Calculated properties

## W2NdCsO8 (space group C2/c, No. 15), neutral vacant W site (Va_W)
r2SCAN results
remark: 4f moments left out
change in total supercell magnetisation on introducing a vacancy: 0.00 μ_B

## TiW8 (space group R-3)
r2SCAN results
rms Fermi velocity: 7.46 10⁵ m/s
plasma frequency along the a axis: 5.98 eV
plasma energy along the b direction: 5.98 eV
plasma frequency ω_p along c: 6.05 eV

## rock-salt zirconium mononitride
r²SCAN, from the Fermi surface results
average unscreened plasma frequency: 8.93 eV
observed: ZrN (Fm-3m): plasma energy = 7.66 eV (film, 295 K, Drude-Lorentz fit to published optical spectra)

## CuHfGe (space group Pnma, No. 62), (210)-oriented surface
r2SCAN results
r²SCAN adsorption energy of F: -2.214 eV

## Nb5HfC6 (space group C2/m, No. 12)
r2SCAN results
total magnetic moment per atom: 0.00 μ_B/atom

## Ta3Sc2Ge4 (space group P2_1/c, No. 14), (011)-oriented surface
r2SCAN results
work function φ: 3.93 eV

## CuGeAsTe (space group Pca2_1, No. 29), elements: metals
r²SCAN+rVV10 results
ΔE for the lowest-energy site swap of two unlike atoms: 0.75 eV

## Ir3CeB2 (space group P6/mmm, No. 191)
r2SCAN results
remark: the magnetic order is undecided
largest atomic magnetic moment: 0.86 μ_B
magnetisation μ_0M: 0.12 T
absolute value of the spin polarization at E_F: 14 %
E(lowest non-FM order) − E(FM): 2 meV per magnetic atom

## Ag2SiF6 (silver fluorosilicate) (space group P-3m1, No. 164)
r²SCAN+rVV10 results
rigidity modulus: 11 GPa
Young modulus: 30 GPa

## Hf5N4 (space group R-3m, No. 166), neutral vacant N site (Va_N)
r2SCAN results
change in total supercell magnetisation on introducing a vacancy: 0.00 μ_B

## LuNbC2 (space group R-3m)
r²SCAN, quasi-harmonic to first order results
average linear CTE at room temperature (r2SCAN): 8.0 ppm/°C
linear thermal expansivity α averaged from 300 K to 1000 K using the r2SCAN meta-GGA: 9.1 ppm/°C
r2SCAN Grüneisen parameter γ at room temperature: 2.04
isochoric temperature derivative of pressure at room temperature from r2SCAN: 5.18 MPa/K

## RuY3Ge3 (space group C2/m, No. 12)
r2SCAN results
total magnetic moment per atom: 0.00 μ_B/atom

## Bi4SiSe7 (space group P-3m1, No. 164)
r²SCAN+D4 results
mean atomic volume: 27.9 Å³ per atom

## NbBa16P7O24N8 (space group Cm, No. 8)
r²SCANh results
calculated band gap: 4.69 eV

## Ge2S (space group Cmcm, No. 63)
HSE06 results
calculated band gap: 0.40 eV

## NbTa4Ge3 (space group I4/mcm, No. 140), (111)-oriented surface
r2SCAN results
work function φ: 4.27 eV